DFT results

When unstrained HfS0.5Se1.5 (alloy, P-3m1) is measured, the band gap is 1.35 eV (300 K, optical absorption edge). When ordered HfS0.5Se1.5 in P3m1 (+2% equibiaxial strain in (0001), other strain components zero) is calculated with HSE06, the calculated band gap Eg is 1.27 eV.
When L12 TiZn3 in Pm-3m (fixed TiPd3 cell) is calculated with WC, the mean density of states in a window of roughly ±0.2 eV centred on EF is 0.785 states/eV per atom and the mean carrier speed at the Fermi energy is 3.553 10⁵ m/s.
We ran LAK on RhCo in R-3m (+3.6% equibiaxial strain in (11-20), other strain components zero) and found that its magnetic moment per atom is 1.58 μB per atom.
When Hf3N4 in I-43d is calculated with PBEsol, the electron effective mass is 0.55 m0.